Within SevenNet-0 (machine-learned potential), tetragonal LuAlMgO4 [I4mm, No. 107] (remark: without LO-TO splitting) is found to have a highest Γ-point phonon frequency of 895 cm⁻¹.
Within PBEsol+D3(BJ), triclinic Bi3SbSTe5 [P1, No. 1] (remark: doubtful: it includes the strain energy of another functional's geometry) is found to have a formation energy from the elements of -0.18 eV/atom.
hexagonal TiSiC2 [P6_3mc, No. 186] was studied in DFT-PBEsol (remark: doubtful), where its average ε∞ equals 13.06 and its isotropically averaged refractive index n(λ → ∞) equals 3.614.
Within DFT-PBE, orthorhombic FeRu [Cmmm, No. 65] (P = 8 GPa) is found to have an atomic volume of 12.7 Å^3/atom.
Within DFT-r2SCAN, TiNbSiGe [Pmm2] (-2% biaxial strain in the (001) plane) is found to have a density of states N(E) averaged over approximately EF ± 0.2 eV of 0.471 states/eV per atom, a strain energy per atom of 15.43 meV atom⁻¹ and an average in-plane stress (tensile positive) of -7.967 GPa.
Within DFT-r2SCAN, orthorhombic Zr2PbBaO6 [Amm2, No. 38] (P = 3 GPa) (remark: doubtful) is found to have a minimum first-shell coordination distance d_min of Pb of 2.366 Å and a longest center-to-vertex distance in the Pb coordination polyhedron of 2.366 Å.
Within DFT-r2SCAN, monoclinic MnMgOS [Cm, No. 8] (remark: doubtful: it includes the strain energy of another functional's geometry) is found to have a formation energy from the elements of -1.74 eV/atom.
Within DFT-PBEsol, rhombohedral Ti3Cu2TeP6O24 [R3, No. 146] (under biaxial strain of -1.5% in the (0001) plane) is found to have an atomic volume of 12.5 Å^3/atom.
monoclinic AlYLa2O6 [C2/m, No. 12] (lattice parameters set to La2ScAlO6 values) was studied in DFT-PBEsol, where its hole conductivity effective mass (directional harmonic mean) equals 1.348 m_e.
Within DFT-PBEsol, trigonal ZnCoO2 [P3m1, No. 156] (↑↓↑↓ spin stacking of (10-10) planes) is found to have a mass density of 5.658 g/cm3 and a mean nearest-neighbour (NN) spacing of 1.931 Å.
Within rev-vdW-DF2, rhombohedral GeGa2Te4 [R-3m, No. 166] is found to have a formation energy from the elements of -0.15 eV/atom.
PbGeAs2 [R3m] was studied in revPBE+D3(BJ) (remark: without LO-TO splitting), where its highest Γ-point phonon frequency equals 299 cm⁻¹.
Within PBE+D3(BJ), tetragonal Ga4Sb3Bi [P-4m2, No. 115] (remark: doubtful: it includes the strain energy of another functional's geometry) is found to have a formation energy from the elements of -0.05 eV/atom.
trigonal Ag2NaBr2I [P3m1, No. 156] (under biaxial strain of +3% in the (11-20) plane) was studied in HSE06@PBE, where its calculated minimum direct energy gap equals 2.313 eV.
Within DFT-PBE, TiW [Cmmm] is found to have a mass density of 11.89 g/cm3, a mean nearest-neighbour (NN) spacing of 2.747 Å, a cell parameter a of 3.172 Å, a unit-cell edge length b of 4.548 Å, a cell parameter along the c axis of 4.485 Å and a minimum pair distance r_min around W sites of 2.747 Å.
tetragonal Ru2NbTa [P4/mmm, No. 123] (under biaxial strain of +1.6% in the (001) plane) was studied in DFT-PBEsol, where its density of states N(E) averaged over approximately EF ± 0.2 eV equals 0.928 states/eV per atom, its average vF equals 3.576 10⁵ m/s and its average in-plane stress (tensile positive) equals 5.257 GPa.
Within DFT (LDA), cubic indium monotelluride [Fm-3m, No. 225] (P = 2 GPa) is found to have a density of states N(E) averaged over approximately EF ± 0.2 eV of 0.427 states/eV per atom.
ScGaN2 [P3m1] (+2% biaxial strain in the (11-20) plane) was studied in DFT-PBE, where its atomic volume equals 13.5 Å^3/atom.
beta-bismuth monoiodide (under biaxial strain of +1% in the (100) plane) was studied in rev-vdW-DF2, where its atomic volume equals 41.0 Å^3/atom. Experiment gives unstrained BiI (C2/m) a volume of 39.78 Å³/atom (diffraction).
spinel iron chromite (under biaxial strain of +2% in the (001) plane) was studied in DFT-PBEsol, where its atomic volume equals 10.3 Å^3/atom. In experiments on unstrained FeCr2O4 (Fd-3m), the volume is 10.50 Å³/atom (diffraction).
orthorhombic GaAlAsBi [Pmm2, No. 25] was studied in PET-OMAD-S (machine-learned potential) (remark: without LO-TO splitting), where its highest Γ-point phonon frequency equals 315 cm⁻¹.
Within PET-OMat-S (machine-learned potential), monoclinic PtVTe4 [P2/m, No. 10] (P = 6 GPa) is found to have an atomic volume of 23.8 Å^3/atom.
Within DFT-PBE, In2AlN3 [Cmc21] (+2% biaxial strain in the (001) plane) is found to have an atomic volume of 14.4 Å^3/atom.
monoclinic Ni3Pd3GeSi2 [Pm, No. 6] was studied in PET-OMat-S (machine-learned potential) (remark: without LO-TO splitting), where its highest Γ-point phonon frequency equals 391 cm⁻¹.